{"formula": "Sr₃Zr₂O₇", "sg": "#139", "xc": "r2SCAN", "calculated least direct gap [eV]": 3.98}
{"formula": "PuBr3-type dysprosium chloride", "xc": "HSE06", "remark": "4f levels left out", "calculated least direct gap [eV]": 4.96}
{"formula": "MgZn₂As₂", "sg": "#164", "xc": "HSE06", "calculated least direct gap [eV]": 1.48, "calculated band gap with spin-orbit coupling [eV]": 0.59, "density [g/cm³]": 5.26, "energy above competing phases [meV/atom]": -19}
{"formula": "rock salt yttrium nitride", "sg": "#225", "experimental value": "smallest direct gap 1.45 eV (powder, optical absorption edge)", "xc": "HSE06", "calculated least direct gap [eV]": 1.56}
{"formula": "magnesium oxide (MgO)", "sg": "#216", "experimental value": "MgO (rocksalt, Fm-3m): band gap 7.77 eV (300 K)", "xc": "r2SCAN", "calculated least direct gap [eV]": 4.35}
{"formula": "CdZn₂S₃", "sg": "#9", "xc": "HSE06", "calculated least direct gap [eV]": 2.87, "calculated band gap with spin-orbit coupling [eV]": 2.85}
{"formula": "YMoB₄", "sg": "#55", "experimental value": "band gap 0.28 eV (resistivity vs temperature)", "xc": "HSE06", "calculated least direct gap [eV]": 0.64}
{"formula": "Ba3SrNb2O9", "sg": "P63/m", "xc": "r2SCAN", "calculated least direct gap [eV]": 4.12}
{"formula": "CuIn2PS2", "sg": "I-4m2", "xc": "HSE06", "calculated least direct gap [eV]": 0.98}
{"formula": "alpha-Y₂TiO₅", "xc": "r2SCANh", "calculated least direct gap [eV]": 5.01, "calculated band gap with spin-orbit coupling [eV]": 4.86, "density [g/cm³]": 4.76, "energy above competing phases [meV/atom]": -21}
{"formula": "Bi2Ge2O7", "sg": "C2/m", "xc": "HSE06", "calculated least direct gap [eV]": 3.15, "density [g/cm³]": 6.82, "energy above competing phases [meV/atom]": 47}
{"formula": "Sr2NiUO6", "sg": "P21/c", "xc": "HSEsol", "calculated least direct gap [eV]": 3.28, "density [g/cm³]": 7.18, "energy above competing phases [meV/atom]": 29}